Computed values

ReTe2 [P-1], hydrogen at an interstitial site by the study of a defect (r²SCAN+rVV10, against HSE06's band edges) → ΔEf of the defect at midgap under optimal growth conditions for its formation 1.65 eV
GdTeI [Pmmn] by r²SCAN+rVV10 → volume per atom 38.9 Å^3/atom
Zr3Si2 [P4/mbm] by r²SCAN → volume per atom 18.7 Å^3/atom
BaPbP [P4/nmm] by r²SCAN → ΔHf -0.85 eV atom⁻¹
ordered In0.875Al0.125As [F-43m], nickel at an interstitial site by r²SCAN+rVV10, against HSE06's band edges → donor energy level below the bottom of the conduction band 0.20 eV, deepest defect level measured from the nearest band edge 0.20 eV
ordered CdSe0.5S0.5 [P3m1] by HSE → calculated band gap Eg 1.73 eV
AgInTe2 [I-42d], spin-restricted by r²SCAN+rVV10 → volume per atom 33.5 Å^3/atom [experimental value: AgInTe2 (I-42d): volume 33.02 Å³/atom (diffraction)]
BiSc3S6(101) surface [Pnma] by r²SCAN → specific surface energy 0.66 J m-2
Cu2MgSnTe4(001) surface [I-42m], sites: 1 by the study of adsorption in the RPA (on RPBE's orbitals and r²SCAN+rVV10's structures) → CO adsorption energy (RPA) -0.30 eV
CaMgPt2P2 [P-3m1] by r²SCAN → ΔHf -0.99 eV atom⁻¹
Sc3Ag4Al4 [Immm] by r²SCAN → volume per atom 18.4 Å^3/atom
Ti2Ga [P63/mmc] by revTPSS → ΔHf -0.47 eV atom⁻¹ [experimental value: formation enthalpy -117 kJ/mol (powder, 298 K, direct synthesis calorimetry)]
AgCuCdSiTe4(102) surface [I-4] by r²SCAN+rVV10 → specific surface energy 0.46 J m-2
β-BiFeO3 [Pnma] by r²SCAN+U+rVV10, without spin-orbit coupling, averaged at 300 K, over all directions → average hole effective mass 1.73 m0
LuCuS2 [P3m1] by HSE → magnetic moment 0.00 μ_B/atom
NdGaO3 [Pnma] by HSE06 with spin-orbit coupling where it matters, over all directions (remark: without spin-orbit coupling) → effective mass of electrons 0.46 m0